hemimorphite (Zn4Si2O7(OH)2·H2O): calculated and measured properties

Density. In the lab it is 3.482 g/cm³ (hemimorphite, 298 K, X-ray diffraction) and 3.45 g/cm³ (hemimorphite, specific gravity). Calculations give 3.52 g/cm³ with r2SCAN+rVV10, 3.48 g/cm³ with r2SCAN and 3.34 g/cm³ with PBE.

Volume. Measurements give 11.48 Å³/atom (diffraction) and 11.53 Å³/atom (diffraction). Calculations give 11.64 Å³/atom with PBE0, 11.45 Å³/atom with PBEsol, 11.4 Å³/atom with SCAN, 11.66 Å³/atom with HSE06, 11.38 Å³/atom with r2SCAN+D4, 11.96 Å³/atom with PBE, 11.72 Å³/atom with optB88-vdW, 11.49 Å³/atom with r2SCAN, 10.96 Å³/atom with LDA, 12.33 Å³/atom with revPBE, 11.36 Å³/atom with r2SCAN+rVV10, 11.57 Å³/atom with vdW-DF-cx, 12.28 Å³/atom with BLYP and 11.68 Å³/atom with LAK.

Bulk modulus. In the lab it is 74 GPa (hemimorphite, adiabatic, Hill average from single-crystal moduli) and 74.2 GPa (hemimorphite, single crystal, 298 K, adiabatic, Hashin-Shtrikman average from single-crystal moduli, Brillouin spectroscopy). Calculations give 85.4 GPa with MS2, 83.9 GPa with HSE06, 71.8 GPa with RPBE, 75.7 GPa with vdW-DF2, 72.6 GPa with revPBE, 75.2 GPa with BLYP, 77.3 GPa with BEEF-vdW, 86 GPa with RPA, on the r2SCAN structure and 82.9 GPa with B3LYP.

Shear modulus. In the lab it is 27 GPa (orthorhombic hemimorphite, Brillouin spectroscopy). Calculations give 25.1 GPa with MS2, 25 GPa with revPBE, 27.9 GPa with B3LYP, 25.4 GPa with BLYP, 25.9 GPa with BEEF-vdW, 24 GPa with vdW-DF2, 25.3 GPa with RPBE and 26.6 GPa with HSE06.

Formation energy. Measurements give -3865 kJ/mol for Zn4Si2H4O10, or -2.003 eV/atom (formation enthalpy, 298.15 K, melt solution calorimetry). Calculations give -1.721 eV/atom with PBE, -1.905 eV/atom with B3LYP, -1.841 eV/atom with PBE0, -1.626 eV/atom with revPBE+D3, -1.891 eV/atom with r2SCAN+D3, -1.61 eV/atom with revPBE, -1.883 eV/atom with r2SCAN, -1.795 eV/atom with PBEsol, -1.843 eV/atom with vdW-DF2, -1.835 eV/atom with HSE06, -1.773 eV/atom with BLYP, -1.61 eV/atom with RPBE, -1.831 eV/atom with HSE06+D3 and -1.987 eV/atom with LDA.

Poisson's ratio. Measurements give 0.345 (single crystal, Brillouin scattering). Calculations give 0.342 with RPBE, 0.346 with revPBE, 0.348 with BLYP, 0.356 with vdW-DF2, 0.349 with B3LYP, 0.357 with HSE06, 0.366 with MS2 and 0.349 with BEEF-vdW.